Calculated properties

## TaReS<sub>2</sub>Se<sub>2</sub> in P-6m2
rev-vdW-DF2 results
formation energy: -0.68 eV/atom

## O$_4$SiTi in Cmmm
DFT (LDA) results
formation energy: -3.26 eV/atom

## CsHgI$_6$PdRb in P4/nmm
MACE-MPA-0 (machine-learned potential) results
formation energy: -0.91 eV/atom

## CoPt$_2$Si$_4$Ti in Pm
DFT (PBE) results
formation energy: -0.54 eV/atom

## Ge$_3$O$_8$Sn$_5$ in Imm2
DFT (LDA) results
remark: doubtful: it includes the strain energy of another functional's geometry
formation energy: -1.49 eV/atom

## C$_2$Mo$_3$N$_4$Ti$_3$ in P3m1
DFT (PBE) results
formation energy: -0.81 eV/atom

## AlAsIn$_7$P$_7$ in Pm
DFT (PBE) results
remark: doubtful: it includes the strain energy of another functional's geometry
formation energy: -0.26 eV/atom

## PdMn in P4/mmm
DFT (PBE) results
remark: doubtful: it includes the strain energy of another functional's geometry
formation energy: -0.35 eV/atom

## Se$_6$SnTiW in Cm
PBE+D3(BJ) results
formation energy: -0.57 eV/atom

## AgAlCu$_2$ in R3m
DFT (r2SCAN) results
formation energy: -0.07 eV/atom

## AlGaSe$_3$ in Imma
DFT (PBE) results
remark: doubtful: it includes the strain energy of another functional's geometry
formation energy: -0.47 eV/atom

## KNaNb$_2$O$_6$ in R3
DFT (r2SCAN) results
formation energy: -2.80 eV/atom

## willemite-II Si3N4 in I-43d
PBEsol+D3 results
remark: doubtful: it includes the strain energy of another functional's geometry
formation energy: -1.39 eV/atom
measured: Si3N4 (P63): formation enthalpy -1.226 eV/atom (powder, 298.15 K, fluorine combustion calorimetry)

## Ge$_9$Pb in Imm2
MS2 results
remark: doubtful: it includes the strain energy of another functional's geometry
formation energy: 0.08 eV/atom

## LaO$_6$Sn$_2$Ta in C2/m
DFT (PBE) results
formation energy: -2.26 eV/atom

## BiO$_6$Pb$_2$Ta in Pmm2
r2SCAN+rVV10 results
remark: doubtful: it includes the strain energy of another functional's geometry
formation energy: -1.93 eV/atom

## AuH$_4$Na$_3$O$_4$ in Cm
DFT (PBE) results
remark: doubtful: it includes the strain energy of another functional's geometry
formation energy: -0.98 eV/atom

## CoTe2 in P-3m1
DFT (LDA) results
remark: doubtful: it includes the strain energy of another functional's geometry
formation energy: -0.27 eV/atom
measured: CoTe2 (Pnnm): formation enthalpy -19.5 kcal/mol (measured at 603-723 K, corrected to 298 K with estimated heat capacity change, emf cell)

## Hf$_2$NbO$_9$Sr$_3$ in P4/mmm
SevenNet-0 (machine-learned potential) results
formation energy: -3.18 eV/atom

## Hf$_3$NbSi$_8$ in C222
PET-OMat-S (machine-learned potential) results
formation energy: -0.49 eV/atom

## HfN$_3$W$_2$ in P-3m1
DFT (PBEsol) results
formation energy: -0.61 eV/atom

## C$_2$HfTi in R-3m
PET-OMat-S (machine-learned potential) results
formation energy: -0.89 eV/atom

## Al$_3$Ru$_2$ in I4/mmm
DFT (PBE) results
formation energy: -0.68 eV/atom

## B$_3$Ge$_3$Sc in R3m
DFT (PBEsol) results
formation energy: 0.45 eV/atom